LDA run on SrPd2SiAs (I4mm) finished: mean atomic volume = 18.2 Å3/atom
MS2 run on RbScTe2 (P6_3/mmc), +1.6% (0001) biaxial strain, out-of-plane dimension fixed finished: calculated smallest valence-to-conduction band gap at the same k-point = 1.820 eV
r²SCAN run on Ra3Sr3S2O4 (P-1) (remark: doubtful: the cell and its end members may not have kept one structure) finished: mixing enthalpy with respect to R-3m RaSrS2 and R-3m RaSrO2 = 105.9 meV per atom
HSE run on Pb3Se2Te (P21/m) finished: calculated smallest valence-to-conduction band gap at the same k-point = 0.955 eV
PET-OMat-S (machine-learned potential) run on rhombohedral Al4C3 (R-3m) finished: mean atomic volume = 11.7 Å3/atom [measured: volume = 11.42 Å³/atom (diffraction)]
LDA run on AgScZr2 (P4mm) finished: density of states within about 0.2 eV of the Fermi energy = 1.196 states/eV per atom, average Fermi velocity = 2.218 10⁵ m/s
MS1 run on CeNiO3 (R-3c) (remark: not the ground state; doubtful) finished: calculated electronic band gap = 0.00 eV
HSE run on RbPtF6 (R-3), with the lattice vectors of KPtF6 finished: density of states within about 0.2 eV of the Fermi energy = 0.780 states/eV per atom
r²SCAN run on RbAuF6 (R-3) finished: mean atomic volume = 15.9 Å3/atom
GGA-PBEsol run on ordered Hg0.25Zn0.75S0.5Te0.5 (P3m1) finished: lowest zone-center optical phonon frequency (negative if imaginary) = 17.15 cm^-1
MACE-MPA-0 (machine-learned potential) run on Zn2Cd3S3Se2 (R3m) finished: ΔEf = -0.65 eV/atom
r2SCAN+rVV10 run on CrP (Cmcm) finished: density of states within about 0.2 eV of the Fermi energy = 0.846 states/eV per atom, average Fermi velocity = 2.712 10⁵ m/s
rSCAN run on TiNb2Pt (P42/mmc) (remark: doubtful: it includes the strain energy of another functional's geometry) finished: ΔEf = -0.55 eV/atom
HSE run on Cs2MgI2Cl2 (I4/mmm), uniaxially strained by -2.25% along [100] finished: calculated smallest valence-to-conduction band gap at the same k-point = 4.476 eV, E_strained − E_unstrained = 1.095 meV per atom, σ (uniaxial, tension positive) = -0.417 GPa
PBEsol+DMFT run on Co2ZnGe (Cmmm) finished: highest long-lived on-site d-electron moment in the paramagnetic (PM) phase = 0.195 μB, maximum short-time (τ = 0) d-shell moment = 1.346 μB, mass enhancement factor = 1.481
r²SCAN run on Rb3AuBr2 (I4/mmm) finished: ΔEf = -1.47 eV/atom